Calculated properties

crystal; space group; system; method; remark; result; observed
ordered Sn₀.₇₅Si₀.₂₅; P4̄m2; +1.6% [110] uniaxial strain; GGA-PBEsol; -; "ΔE vs. the undeformed cell 1.190 meV per atom; uniaxial stress (tension positive) 0.849 GPa"; -
ordered Ge₀.₂₅Si₀.₇₅; C2/m; +1.5% strain along the [100] axis, no transverse cell relaxation; GFN1-xTB (tight binding); -; computed band gap 0.4 eV; -
HfZrAs4; Pmn21; -1.5% biaxial strain in the (100) plane; DFT-LDA; -; "maximum distance from Zr to its first-shell neighbors 2.884 Å; perpendicular strain ε_⊥ along the (100) normal 1.245 %"; -
Sc₃PrB₄O₁₂; R32; -; GGA-PBEsol; -; V/N 11 Å³ per atom; Sc3PrB4O12 (C2/c): volume 11.00 Å³/atom (diffraction)
Ta3C2Si; P63/mmc; -0.5% biaxial strain in the (0001) plane; GGA-PBEsol; -; "DOS within ~0.4 eV of E_F 0.428 states/eV per atom; ΔE vs. the undeformed cell 0.528 meV per atom; mean in-plane normal stress in the tension-positive convention -1.224 GPa"; -
CsCl-type AlNi; -; -1% (001) biaxial strain; GGA-PBE; without LO-TO splitting; highest optical phonon frequency at Γ 294 cm⁻¹; -
GeSe; Ibam; at a pressure of 2 GPa; LDA+SOC; -; DOS within ~0.4 eV of E_F 0.240 states/eV per atom; -
B2 AlRh; Pm3̄m; at a pressure of 7.5 GPa; GGA-PBEsol; -; "DOS within ~0.2 eV of E_F 0.245 states/eV per atom; ⟨v_F⟩ 6.032 10⁵ m/s; m.p. 3003 K"; AlRh (Pm-3m) at ambient pressure: melting point 2333 K (phase-diagram study by thermal analysis)
WSnO₅; Pmc2₁; -1% [001] uniaxial strain; HSE06@PBE; -; computed E_g^dir 3.611 eV; -
LaYO3; P3m1; -; GW (G0W0 from PBE); -; computed band gap 5.5 eV; -
Cu₃Ni₂; C2/m; +1.5% (100) biaxial strain; GGA-PBEsol; -; "ΔE vs. the undeformed cell 4.312 meV per atom; mean in-plane normal stress in the tension-positive convention 4.357 GPa"; -
W₃TiC₂N₂; P3m1; -; PET-OMAD-S (machine-learned potential); -; softest optical mode frequency at q = 0 (negative if unstable) 90.01 cm⁻¹; -
In₄P₂AsSb; Amm2; -; PET-OMat-S (machine-learned potential); -; compression modulus 48 GPa; -
ordered Hf₀.₅Ti₀.₅I₄; P2; -; GGA-PBE; -; computed E_g^dir 1.113 eV; -
Bi₃AlIn₂; P3m1; -; r²SCAN; -; "mass per unit volume 6.719 g cm⁻³; average nearest-neighbor distance ⟨d_NN⟩ 2.837 Å; unit-cell edge length a 4.685 Å; c-axis lattice parameter 11.49 Å; Bi-site bond length averaged over the 4 nearest neighbours 2.871 Å"; -
In₃P₂As; P3m1; -2% (0001) biaxial strain; DFT-LDA; -; "ΔE vs. the undeformed cell 9.820 meV per atom; mean in-plane normal stress in the tension-positive convention -2.991 GPa"; -
CuTlC2O6; R-3; -; GGA-PBE; -; "mass per unit volume 5.518 g cm⁻³; average nearest-neighbor distance ⟨d_NN⟩ 1.503 Å; unit-cell edge length a 4.933 Å; c-axis lattice parameter 16.62 Å; Tl-site bond length averaged over the 6 nearest neighbours 2.471 Å"; -
AgNaO; I4/mmm; -; GGA-PBE; -; static dielectric constant κ 7; -
SnCu₃; Pmmn; -; PBE+SOC; -; DOS within ~0.2 eV of E_F 0.284 states/eV per atom; -
Hg₂La; P6/mmm; in the LaGa₂ lattice; PET-OMat-S (machine-learned potential); -; softest optical mode frequency at q = 0 (negative if unstable) -80.62 cm⁻¹; -
MnFeNi; I4mm; -; MEAM (force field); -; V/N 12 Å³ per atom; -
GaScAl2O6; R3; +0.8% biaxial strain in the (11-20) plane; GGA-PBE; -; "ΔE vs. the undeformed cell 1.213 meV per atom; mean in-plane normal stress in the tension-positive convention 2.724 GPa"; -
MgCa₃F₈; Cmmm; -2% (010) biaxial strain; GGA-PBE; -; "maximum distance from Mg to its first-shell neighbors 2.265 Å; perpendicular strain ε_⊥ along the (010) normal 0.992 %"; -
PbBaO₂; R3̄m; -; GGA-PBEsol; -; compression modulus 46 GPa; -